Calculated properties

| formula | space group | experimental value | method | V/N [Å³ per atom] |
|---|---|---|---|---|
| TaNO | C2/m | volume = 13.51 Å³/atom (diffraction) | GGA-PBEsol | 13.4 |
| ZnMgCd4Se5Te | Cm | - | PET-OMat-S (machine-learned potential) | 29.4 |